* SnAsS₃ (R3̄, rhombohedral): CAM-B3LYP calculated band gap 4.04 eV
* Al₄NbLu (F4̄3m, cubic): PBEsol lowest zone-center optical phonon frequency (negative if imaginary) 128.7 cm-1
* V₃Ti₂C₄ (C2/m, monoclinic): r²SCAN shortest C–neighbor distance in the first coordination shell 1.970 Å, first-shell C bond distance (max.) 2.147 Å
* La₃ZnO (Pm3̄m, cubic): r²SCAN enthalpy of formation -1.35 eV/atom
* ZnMg₃Se₄ (Amm2, orthorhombic), +1% equibiaxial strain in (010): HSE06 calculated lowest direct band-gap energy E_dir 3.082 eV
* Ga₂In₂SSe₃ (R3m, rhombohedral): MACE-MPA-0 (machine-learned potential) (remark: doubtful: it includes the strain energy of another functional's geometry) enthalpy of formation -0.52 eV/atom
* Pt₄HfYGe₂ (P6̄m2, hexagonal): PBEsol enthalpy of formation -0.95 eV/atom
* Ba2AuAs (R-3m): PBEsol calculated lowest direct band-gap energy E_dir 0.579 eV
* Au₂RbPSe₄ (I222, orthorhombic), under an applied pressure of 1.5 GPa: HISS calculated band gap 2.05 eV
* HgGeSb₂ (R3̄m, rhombohedral): PET-OMat-S (machine-learned potential) lowest zone-center optical phonon frequency (negative if imaginary) 59.75 cm-1
* Mo₃Co (C2/m, monoclinic): PBEsol density of electronic states g(E) within roughly 0.4 eV on either side of the Fermi level 1.063 states/eV per atom, spin polarization near the Fermi level -17.48 %, largest normal-mode wavenumber at the simulation cell's Brillouin-zone center 268.9 cm-1, maximum spin magnetic moment on a single atom 1.087 μB
* MgTi3N (Pm-3m): HSE06 calculated band gap 0.00 eV
* Na₃Ag₂H₅ (C2/m, monoclinic): DD-RSH-CAM calculated band gap 3.40 eV
* PbGe (Pmma, orthorhombic), keeping the SnGe lattice: HSE06 density of electronic states g(E) within roughly 0.2 eV on either side of the Fermi level 0.136 states/eV per atom
* GeSi4 (C2/m): PET-OMat-S (machine-learned potential) cell volume per atom 21.0 Å³ per atom
* Zn₃CdMgSSe₄ (Cm, monoclinic): HSE06 average nearest-neighbor distance around Mg (CN = 4) 2.563 Å, average nearest-neighbor distance around Cd (CN = 4) 2.596 Å
* Pt2Mo-type MoNi2 (Immm): r²SCAN lowest zone-center optical phonon frequency (negative if imaginary) 156.0 cm-1
* RuHfZr₄ (P4/mmm, tetragonal): HSE06 calculated band gap 0.00 eV
* Rb2RuBr6 (Fm-3m): LAK density of electronic states g(E) within roughly 0.2 eV on either side of the Fermi level 0.682 states/eV per atom, spin polarization near the Fermi level -100 %, maximum spin magnetic moment on a single atom 1.495 μB
* Pt₂Nb (Fd3̄m, cubic): r²SCAN density of electronic states g(E) within roughly 0.2 eV on either side of the Fermi level 1.153 states/eV per atom
* SnCdS₂ (C2/m, monoclinic): CHGNet 0.3.0 (machine-learned potential) lowest zone-center optical phonon frequency (negative if imaginary) -96.07 cm-1
* SnRuBa₂O₆ (P4/mmm, tetragonal): TASK (remark: doubtful) net magnetization 0.22 μ_B/atom
* Zn₂GeTe₄ (I4̄, tetragonal): HSE06 calculated lowest direct band-gap energy E_dir 1.215 eV
* CaBaC₂O₆ (P2₁/m, monoclinic): r²SCAN cell volume per atom 13.3 Å³ per atom [experiment: volume 13.32 Å³/atom (diffraction)]
* PdMgF₆ (Fm3̄m, cubic): PBEsol cell volume per atom 14.6 Å³ per atom [experiment: PdMgF6 (R-3): volume 12.06 Å³/atom (diffraction)]
* TaLiO₂ (P6₃/mmc, hexagonal): PBEsol B0 173 GPa
* Sc2SeO (R-3m): r²SCAN density of electronic states g(E) within roughly 0.4 eV on either side of the Fermi level 0.298 states/eV per atom, largest normal-mode wavenumber at the simulation cell's Brillouin-zone center 362.7 cm-1
* Sn₂CuBeAs₄ (I4̄2m, tetragonal): r²SCAN crystallographic density Dx 5.492 g/cc, average distance from each atom to its closest neighbor 2.373 Å, length of lattice vector a 5.738 Å, cell length c 11.20 Å, average nearest-neighbor distance at the 4-coordinate Cu site 2.386 Å
* Zn₄SeTe₃ (P4̄m2, tetragonal): PET-MAD-S 1.6 (machine-learned potential) orientation-averaged phonon thermal conductivity at 300 K 15.15 W/(m·K), 300 K lattice thermal conductivity (LTC) transverse to the c axis 15.75 W/(m·K), c-axis lattice thermal conductivity at 300 K 13.97 W/(m·K), average lattice thermal conductivity of the isotopically pure crystal at 300 K 15.76 W/(m·K)
* MnAuS₂ (R3̄m, rhombohedral): TASK net magnetization 0.93 μ_B/atom
* chalcopyrite CdSiAs2 (I-42d), +1% biaxial strain in the (100) plane: mBEEF energy relative to the unstrained structure 1.287 meV/atom, average of the two in-plane principal stresses (tension taken as positive) 1.000 GPa
* Pb3Zn2S5 (R-3m): rev-vdW-DF2 (remark: doubtful: the gap is so narrow that the bands may be inverted) direction-averaged hole mass mh (harmonic mean) 0.245 mₑ